Experimentally, MgZnO2 (alloy, P63mc) has a band gap of 4.5 eV (film).
Task: estimate the r²SCAN0 result for MgZnO2 (space group P3m1).
Answer: computed widest gap near the Fermi level 4.584 eV and computed gap between filled and empty levels 4.584 eV

Experiment gives AlN (F-43m) a band gap of 5.34 eV (zincblende).
Q: What does DFT-LDA give for aluminum nitride (space group F-43m)?
A: The computed widest gap near the Fermi level is 3.220 eV and the computed gap between filled and empty levels is 3.220 eV.

Measurements on Ta2O5 (phase not stated) find a band gap of 4.0 eV (n-type).
Q: What does HSE06 hybrid DFT give for Ta2O5 (space group Pbam)?
A: The computed widest gap near the Fermi level is 4.463 eV and the computed gap between filled and empty levels is 4.463 eV.

Q: What does PW91 give for a neutral O vacancy (site 2 of 4) in Hf4Ti2SiGeO16 (space group P-4m2) (24-atom cell)?
A: The computed widest gap near the Fermi level is 2.781 eV and the computed gap between filled and empty levels is 0.942 eV.

Task: estimate the DFT (PBEsol) result for a Br_Te center (3-fold site) in a sheet of GST124 (25% Br).
Answer: computed widest gap near the Fermi level 0.478 eV and computed gap between filled and empty levels 0.000 eV

Task: estimate the rev-vdW-DF2 result for a neutral Se-on-Te antisite (site 1 of 3) in Mo2SeTe3 (space group P-3m1) (36-atom cell).
Answer: computed widest gap near the Fermi level 0.299 eV and computed gap between filled and empty levels 0.299 eV

Q: What does PBE0 give for a neutral N vacancy (site 1 of 4) in Al2TaNbN4O2 (space group P1) (30-atom cell) (remark: doubtful)?
A: The computed widest gap near the Fermi level is 1.851 eV.

Task: estimate the HSEsol result for a Mo_Ta center in Ta2Ba4O9 (space group P6_3/m) (1 in 4).
Answer: computed widest gap near the Fermi level 2.842 eV, computed gap between filled and empty levels 1.678 eV, net spin moment of the cell 1 μB and largest spin moment on one atom 0.415 μB

Q: What does revPBE+D3(BJ) give for a Vac_Zn^0 center in ZnMg5O6 (space group Amm2) (48-atom cell) (remark: doubtful: the moment doesn't fit the electron count, so bands are partly filled on this k-mesh)?
A: The computed widest gap near the Fermi level is 2.901 eV and the computed gap between filled and empty levels is 0.000 eV.

Task: estimate the HSE06@PBE result for C substituting for N (site 1 of 4) in Ge3N4 (space group P31c) (1 in 16) (remark: doubtful).
Answer: computed widest gap near the Fermi level 2.138 eV

In the lab, undoped SiC (4H, P63mc) shows a band gap of 3.2 eV (300 K).
Task: estimate the HSE06 hybrid DFT result for a Ga_Si center (site 6 of 6) in silicon carbide (space group Cm) (1 in 12).
Answer: computed widest gap near the Fermi level 1.031 eV and computed gap between filled and empty levels 0.000 eV

Task: estimate the HSEsol result for PZT 50/50 (space group Pm).
Answer: computed widest gap near the Fermi level 3.643 eV and computed gap between filled and empty levels 3.643 eV

Task: estimate the r²SCANh result for TaNbO5 (space group P2/m).
Answer: computed widest gap near the Fermi level 3.916 eV and computed gap between filled and empty levels 3.916 eV

When unstrained CdS (phase not stated) is measured, the band gap is 2.5 eV (macroscopic crystal).
Q: What does DFT-LDA give for CdS (space group R3m) (under -0.75% of biaxial strain in the (111) plane)?
A: The computed widest gap near the Fermi level is 1.088 eV and the computed gap between filled and empty levels is 1.088 eV.

In the lab, undoped SiO2 (phase not stated) shows a band gap of 8.8 eV (approximate value).
Task: estimate the HSE06@PBE result for a Vac_O^0 center (site 2 of 5) in silica (space group C2) (36-atom cell).
Answer: computed widest gap near the Fermi level 6.077 eV and computed gap between filled and empty levels 6.077 eV

Task: estimate the PBE0 result for C substituting for P in Na4HgP2 (space group R-3m) (1 in 8).
Answer: computed widest gap near the Fermi level 0.786 eV, computed gap between filled and empty levels 0.000 eV, net spin moment of the cell 1 μB and largest spin moment on one atom 0.530 μB

Task: estimate the HSEsol result for PbSi2C3 (space group P63mc).
Answer: computed widest gap near the Fermi level 1.185 eV and computed gap between filled and empty levels 1.185 eV

Task: estimate the PBE0 result for ordered Al0.5In1.5S3 (space group R3).
Answer: computed widest gap near the Fermi level 2.669 eV and computed gap between filled and empty levels 2.669 eV

Task: estimate the LAK result for a Hf_Sc center in ScNaO2 (space group R-3m) (under +4.5% of biaxial strain in the (0001) plane, 25% Hf).
Answer: computed widest gap near the Fermi level 4.800 eV and computed gap between filled and empty levels 0.000 eV

Q: What does r²SCAN0 give for ordered In0.25Ga0.75S (space group P3m1)?
A: The computed widest gap near the Fermi level is 3.008 eV and the computed gap between filled and empty levels is 3.008 eV.

Experiment gives Ba2YNbO6 (Fm-3m) a band gap of 3.8 eV (powder, diffuse reflectance).
Q: What does DFT (PBE) give for cubic double perovskite BYNO?
A: The computed widest gap near the Fermi level is 3.010 eV and the computed gap between filled and empty levels is 3.010 eV.

Task: estimate the DFT (PBE) result for a Cd_Te^0 center (site 2 of 2) in ordered CdSe0.5Te0.5 (space group R3m) (32-atom cell).
Answer: computed widest gap near the Fermi level 0.350 eV

Task: estimate the HSE06 hybrid DFT result for a P_Te center in CaTe2 (space group Pa-3) (1 in 16).
Answer: computed widest gap near the Fermi level 1.227 eV, computed gap between filled and empty levels 0.898 eV, net spin moment of the cell 1 μB and largest spin moment on one atom 0.274 μB

Experiment gives undoped Cs3Sb2Br9 (layered vacancy-ordered perovskite, P-3m1) an optical gap of 2.31 eV (powder, UV-vis reflectance).
Q: What does HSEsol give for Mg substituting for Sb in trigonal Cs3Sb2Br9 (space group P-3m1) (25% Mg)?
A: The computed widest gap near the Fermi level is 2.603 eV, the computed gap between filled and empty levels is 0.051 eV and the largest spin moment on one atom is 0.109 μB.

Q: What does HSE06@PBE give for a Pb_Al center in AlGaB4N6 (space group P3m1) (1 in 4)?
A: The computed widest gap near the Fermi level is 1.423 eV, the computed gap between filled and empty levels is 1.346 eV, the net spin moment of the cell is 1 μB and the largest spin moment on one atom is 0.169 μB.

In the lab, Si (phase not stated) shows a band gap of 1.12 eV (near room temperature).
Q: What does HSE06@PBE give for Si (space group I-43m)?
A: The computed widest gap near the Fermi level is 1.964 eV and the computed gap between filled and empty levels is 1.964 eV.

Task: estimate the HSE06@PBE result for LaYH2O4 (space group Pm).
Answer: computed widest gap near the Fermi level 5.644 eV and computed gap between filled and empty levels 5.644 eV

Experiment gives undoped Mg2SiO4 (forsterite, Pnma) a band gap of 8.7 eV (300 K, normal-incidence specular reflectance).
Task: estimate the HSEsol result for a N_O center (site 2 of 2) in magnesium orthosilicate (space group P-3m1) (1 in 24).
Answer: computed widest gap near the Fermi level 2.948 eV, computed gap between filled and empty levels 2.749 eV, net spin moment of the cell 1 μB and largest spin moment on one atom 0.533 μB

Q: What does HSE06+D3(BJ) give for Rb2Cs2Cl3Br (space group Pmm2) (under +0.8% of biaxial strain in the (100) plane ({110} on the underlying tetragonal axes))?
A: The computed widest gap near the Fermi level is 5.789 eV and the computed gap between filled and empty levels is 5.789 eV.

Q: What does WC give for sodium manganese dioxide (space group P-1)?
A: The computed widest gap near the Fermi level is 1.271 eV and the computed gap between filled and empty levels is 1.271 eV.

As measured, undoped SnSe (orthorhombic, Pnma) has a band gap of 0.9 eV.
Task: estimate the r²SCAN+rVV10 result for an Al_Sn center in orthorhombic tin selenide (space group Pnma) (12.5% Al).
Answer: computed widest gap near the Fermi level 0.397 eV and computed gap between filled and empty levels 0.397 eV

Q: What does DFT (PBE) give for a B_Ge center in ordered Ge0.5Si0.5S2 (space group I-4) (1 in 5)?
A: The computed widest gap near the Fermi level is 2.155 eV and the computed gap between filled and empty levels is 0.000 eV.